According to Stillinger-Weber (force field), ordered HgSe0.25S0.75 (P-43m) has a volume per atom of 25.8 Å³ per atom.
At the r²SCAN+rVV10 level, KF (Fm-3m) shows a volume per atom of 18.4 Å³ per atom. In the lab, it shows a volume of 19.11 Å³/atom (diffraction).
At the rigid-ion Morse (force field) level, ZnO (F-43m) (+0.75% biaxial strain in the (001) plane) shows a volume per atom of 11.7 Å³ per atom. When unstrained ZnO (P63mc) is measured, the volume is 11.90 Å³/atom (293 K, diffraction).
At the Stillinger-Weber (force field) level, ordered Cd0.5Zn0.5S (P-4m2) shows a volume per atom of 22.2 Å³ per atom.
At the r²SCAN level, Nb2AlC MAX phase (P63/mmc) (-1.5% biaxial strain in the (10-10) plane) shows a volume per atom of 14.3 Å³ per atom.
According to GGA-PBE, Ag2CuAl (I-4m2) has a volume per atom of 15.6 Å³ per atom.
At the PET-OMAD-S (machine-learned potential) level, hcp Ru (P63/mmc) (at 9 GPa) shows a volume per atom of 13.0 Å³ per atom. In experiments on Ru (P63/mmc) at ambient pressure, the volume is 13.55 Å³/atom (diffraction).
At the GGA-PBEsol level, Mo3Ta (Cmmm) shows a volume per atom of 15.9 Å³ per atom.